Computed values

Within PBEsol, MgGeSi2N4 (I-4) (at a pressure of 16 GPa) is found to have a calculated smallest direct gap of 1.324 eV.

Within WC, AgNa7O4 (R-3m) is found to have a calculated smallest direct gap of 1.110 eV.

As measured, SiO2 (P42/mnm) has an optical gap of 8.75 eV (single crystal, 290 K, optical absorption threshold). alpha-cristobalite SiO2 was studied in revPBE+D3(BJ), where its calculated smallest direct gap equals 5.883 eV.

Within HSE06, ordered Ta0.5Nb0.5VO5 (Pm) is found to have a calculated smallest direct gap of 3.305 eV.